## rock-salt TaN
r2SCAN meta-GGA results
E_f: -0.96 eV/atom
measured: TaN (B35 type, P6/mmm): formation enthalpy -59 kcal/mol, or -1.28 eV/atom (298 K)

## KBrF4 [I4/mcm]
r2SCAN+U results
E_f: -1.76 eV/atom
measured: formation enthalpy -967.4 kJ/mol (quoted from Shagalov's 2010 dissertation)

## Zr5Ge4 [P41212]
r2SCAN meta-GGA results
E_f: -0.92 eV/atom

## K3VO4 [I-42m], no spin
r2SCAN meta-GGA results
E_f: -2.31 eV/atom